HfSnS4 [P3m1] (+2% biaxial strain in the (0001) plane) was studied in PBE+D3(BJ), where its CBM effective mass equals 0.60 m_0.
In experiments on CrP (Pnma), the volume is 12.47 Å³/atom (diffraction). Within DFT (PBE), MnP-type CrP [Pnma] is found to have a cell volume per atom of 12.1 Å3/atom.